rock-salt LaSe, (001)-plane biaxial strain: +1.5%; PET-OMat-S (machine-learned potential); volume 29 Å³/atom; vs observed: unstrained LaSe (Fm-3m): volume = 27.65 Å³/atom (diffraction)
sinoite (Si2N2O); PBE; computed smallest direct gap 4.931 eV